DFT results

When Ba2HgBi2 (Ibam) is calculated with PBE+D3, the electronic density of states near the Fermi level (within about 0.4 eV) is 0.276 states/eV per atom.
When a (10-10)-oriented Pt2B surface (P6_3/mmc) (10.2 Å thin film) is calculated with PBE (remark: doubtful: the cells may differ in a second way, such as a distortion that only some of them made, so their differences needn't come from the stated change), the electronic density of states near the Fermi level (within about 0.2 eV) is 0.460 states/eV per atom.
We ran PBE on a (100)-oriented slab of IrO2 (ca. 11 Å thick, outermost oxygen exchanged for selenium) and found that its average nearest-neighbour interatomic distance is 2.029 angstrom, its distance between the outermost atomic planes is 12.25 angstrom and its distance from a substituted site to the nearest host atom in the film is 2.317 angstrom.
We ran vdW-DF-C09 on the point defect La_{Ba} in Ba2ZrPbO6 (Fm-3m) (1-in-8 replacement) (remark: doubtful: the moment doesn't fit the electron count, so bands are partly filled on this k-mesh) and found that its net spin magnetisation per cell is 0.530 Bohr magnetons and its largest single-site spin moment (m_max) is 0.038 Bohr magnetons.
When a (010)-oriented Al3InN4 surface (Cm) (4.8 Å thin film) is calculated with PBEsol, the E_vac − E_VBM is 5.3 eV.
When the point defect Br_{S} (next to 3 Zr) in ZrTiS4 (P-3m1) (1-in-16 replacement) is calculated with MACE-MPA-0+D3(BJ) (machine-learned potential), the ΔE_sub is -0.4 eV.
When a (010)-oriented slab of PdIn2 (thickness ≈ 7 Å, indexed as {100} in the underlying tetragonal cell, Ga substituted for the outermost In) is calculated with LDA (remark: doubtful), the electronic density of states near the Fermi level (within about 0.2 eV) is 0.375 states/eV per atom.
We ran PBEsol on F substituting for O (site 1 of 3) in Te2GeO6 (P21/c) (4.17% F) and found that its a-axis lattice constant is 5.246 angstrom, its unit-cell edge length b is 7.114 angstrom, its lattice parameter c is 8.855 angstrom, its doped-site bond distance d_avg, averaged over the 2 nearest neighbours is 2.218 angstrom and its per-atom volume change ΔV/V0 is 2.105 %.
We ran PBEsol on a (010)-oriented LiAgTa2Te6 surface (C2/m) (3.7 Å thin film) and found that its average nearest-neighbour interatomic distance is 2.719 angstrom, its film thickness (nucleus to nucleus) is 3.288 angstrom and its shortest interatomic contact is 2.587 angstrom.
We ran PBE+D3(BJ) on a (100)-oriented SrCa2F6 surface (I4/mmm) (5.9 Å thin film) (remark: doubtful: it includes the strain energy of another functional's geometry) and found that its E_surf is 0.8 J m⁻².
We ran PBEsol on the (010) surface of CaMgF4 (Cmmm) (14.3 Å film) and found that its EA is 2.6 eV.
When Mg3Zn2O5 (I4/mmm) is calculated with PBEsol, the a-axis lattice constant is 2.997 angstrom and the lattice parameter c is 21.17 angstrom.
When NaBiTi2O6 (R3) is calculated with PBE, the calculated widest DOS gap near the Fermi level EF is 2.778 eV and the calculated gap between the highest occupied and lowest unoccupied levels is 2.778 eV. In the lab, Bi0.5Na0.5TiO3 (rhombohedral perovskite, R3c) shows a band gap of 3.07 eV (powder, UV-vis absorption).
We ran PBE on the (110) surface of TiMoSi4 (F222) (4.0 Å film) and found that its E_vac − EF is 4.3 eV.
We ran r2SCAN+SOC on a (11-20)-oriented InBP2 surface (P3m1) (3.7 Å thin film) (remark: doubtful: it includes the strain energy of another functional's geometry) and found that its E_surf is 0.1 J m⁻².
We ran PBE on a nanosheet of MoW2S3Te3 (remark: doubtful) and found that its EA is 4.6 eV.
We ran PBE on a (010)-oriented beta-Ga2Se3 surface (11.7 Å thin film) and found that its E_vac − E_VBM is 5.4 eV.
We ran PBEsol on the (0001) surface of β-Ge3N4 (P63/m) (4.6 Å film) and found that its average nearest-neighbour interatomic distance is 1.786 angstrom, its film thickness (nucleus to nucleus) is 3.833 angstrom and its shortest interatomic contact is 1.729 angstrom.
When β-brass (CuZn) (Pm-3m) is calculated with r2SCAN+D3(BJ), the electronic density of states near the Fermi level (within about 0.4 eV) is 0.241 states/eV per atom.
We ran LDA on GaAlO3 (R-3) and found that its calculated bandgap energy is 3.8 eV. Measurements on GaAlO3 (alloy, R-3c) find a band gap of 6.45 eV (film, XPS energy-loss onset).
We ran PBE on the point defect Hg_{In} in InGaAl2P4 (Pm) (1-in-4 replacement) and found that its ΔE_sub is 1.5 eV.
When a nanosheet of black As (1 layer thick) is calculated with PBEsol+D3(BJ), the EA is 3.9 eV.
We ran PET-OMat-S (machine-learned potential) on a (001)-oriented Zr3VO8 surface (Immm) (6.8 Å thin film) and found that its E_surf is 0.5 J m⁻².
When the (100) surface of HfTiGeSi3 (C2) (6.4 Å film) is calculated with PBE, the E_vac − EF is 4.1 eV.
We ran PBEsol on a (010)-oriented MoPt2 surface (Immm) (7.9 Å thin film) and found that its electronic density of states near the Fermi level (within about 0.2 eV) is 0.984 states/eV per atom.
When the (10-10) surface of RhCo (R-3m) (5.3 Å film) is calculated with PBE, the E_surf is 2.2 J m⁻².
We ran r2SCAN on the point defect Al_{B} in AlB2-type MgB2 (P6/mmm) (1-in-16 replacement) and found that its electronic density of states near the Fermi level (within about 0.4 eV) is 0.218 states/eV per atom.
When W2MoReS8 (Pm) is calculated with rev-vdW-DF2, the E_form is -0.9 eV per atom.
We ran HSE06 on the point defect Cu_{i}^{0} in rhombohedral Al4C3 (28-atom host supercell) and found that its calculated gap between the highest occupied and lowest unoccupied levels is 0.000 eV.
We ran PBEsol on a (11-20)-oriented GeSi3 surface (R3m) (5.8-Å-thick slab passivated with hydrogen) and found that its E_vac − E_VBM is 4.8 eV.
We ran rSCAN on a (001)-oriented monoclinic ZrO2 surface (10.6 Å thin film) (remark: doubtful: it includes the strain energy of another functional's geometry) and found that its E_surf is 1.6 J m⁻². Measurements on ZrO2 (monoclinic, P21/c) find a mean surface energy of 2.9 J/m² (surface enthalpy, hydrated surface, averaged over facets, calorimetry on nanoparticles).
When the point defect Ti_{i}^{0} in tistarite (Ti2O3) (40-atom host supercell) is calculated with r2SCAN (remark: doubtful), the electronic density of states near the Fermi level (within about 0.4 eV) is 0.498 states/eV per atom.